DFT results

Compound & Symmetry & Case & Theory & Remark & Result & expt. \\
\hline
indium triphosphide (InP3) & R-3m, No. 166 & - & WC & - & energy of formation -0.1 eV/atom & - \\
purple plague (AuAl2) & - & pressure: 2.5 GPa & PBEsol & - & density of states within about 0.2 eV of the Fermi level 0.300 states/eV per atom; mean Fermi velocity 10.90 10⁵ m/s; Drude plasma energy (mean over directions) 7.648 eV; resistivity times mean free path, ρλ (mean over directions) 10.02 10⁻¹⁶ Ω m² & - \\
Ni2Ga3 & P-3m1, No. 164 & - & PBE & - & density of states within about 0.2 eV of the Fermi level 0.273 states/eV per atom & - \\
wurtzite zinc oxide & - & biaxially strained by +0.8% in the (0001) plane & PBE & - & mean electron mass 0.15 m_e & unstrained ZnO (P63mc): electron mass 0.3 m_e \\
rock-salt hafnium nitride & Fm-3m, No. 225 & +3% [001] uniaxial strain & SevenNet-l3i5 (machine-learned potential) & without LO-TO splitting & top optical phonon 448 cm-1 & - \\
D022 tantalum trialuminide & I4/mmm, No. 139 & - & PET-OMAD-S (machine-learned potential) & - & volume 16 Å³/atom & volume 15.75 Å³/atom (293 K, diffraction) \\
L10 PdPt & - & - & r2SCAN & - & density 16.58 g/cm³; mean distance to the nearest neighbour 2.771 Å; mean distance from Pd to its 12 nearest neighbours 2.774 Å; mean distance from Pt to its 12 nearest neighbours 2.774 Å & - \\
hexagonal cadmium selenide & - & pressure: 2 GPa & revPBE & - & calculated band gap 0.7 eV & CdSe (P63mc) at ambient pressure: band gap 1.7 eV (300 K) \\
Sr3PbSe4 & Pm-3m, No. 221 & - & PET-OMAD-S (machine-learned potential) & - & shear modulus (Hill average) 25.28 GPa; Young's modulus (Hill average) 63.60 GPa; highest zone-centre vibration of the computed cell 147.4 cm⁻¹; energy of mixing from SrSe and PbSe in the Fm-3m structure -6.246 meV/atom; Poisson's ratio (Hill average) 0.258; longitudinal speed of sound in a polycrystal 3.740 km/s & - \\
PbTiO3 & P4mm & at 8 GPa & r2SCAN & doubtful & mean electron mass 0.74 m_e & - \\
GaBP2 & P-4m2, No. 115 & biaxially strained by +1% in the (001) plane & PBEsol & - & strain normal to the (001) plane -0.641 % & - \\
chalcopyrite silver aluminum telluride & - & - & PBE & - & volume 31 Å³/atom & volume 29.31 Å³/atom (diffraction) \\
O3-NaScO2 & - & - & PBEsol & - & shear modulus (Hill average) 75.35 GPa; Young's modulus (Hill average) 184.3 GPa; elastic constant C11 276.2 GPa; elastic constant C12 70.13 GPa; elastic constant C13 40.47 GPa & - \\
hcp hafnium & - & biaxially strained by -1% in the (0001) plane & PET-OMat-S (machine-learned potential) & - & volume 22 Å³/atom & unstrained Hf (P63/mmc): volume 22.35 Å³/atom (diffraction) \\
cubic zinc sulfide & - & -3% [001] uniaxial strain & PBEsol & without LO-TO splitting & top optical phonon 285 cm-1 & unstrained ZnS (F-43m): highest zone-centre phonon 277 cm⁻¹ (Raman scattering at room temperature) \\
cubic boron arsenide & F-43m, No. 216 & - & PET-MAD-S 1.6+D3(BJ) (machine-learned potential) & - & volume 14 Å³/atom & volume 13.63 Å³/atom (diffraction) \\